DFT results

In experiments on Bi2TeO5 (Aem2), the band gap is 3.21 eV. DFT-HSE06 predicts that monoclinic Bi₂TeO₅ (space group P2₁/c, No. 14) has a calculated minimum direct band gap of 3.15 eV, a calculated electronic band gap Eg with SOC included of 2.88 eV and a calculated Eg^dir (with SOC) of 2.89 eV.